Ga4N3As (space group P3m1, no. 156) was studied in HSE06, where its volume equals 14 Å³ per atom.
Experimentally, unstrained BaRuO3 (R-3m) has a volume of 13.78 Å³/atom (diffraction). Within SOGGA11, nine-layer rhombohedral barium ruthenium trioxide (under uniaxial strain of +1.6% in the [0001] direction) is found to have a volume of 15 Å³ per atom.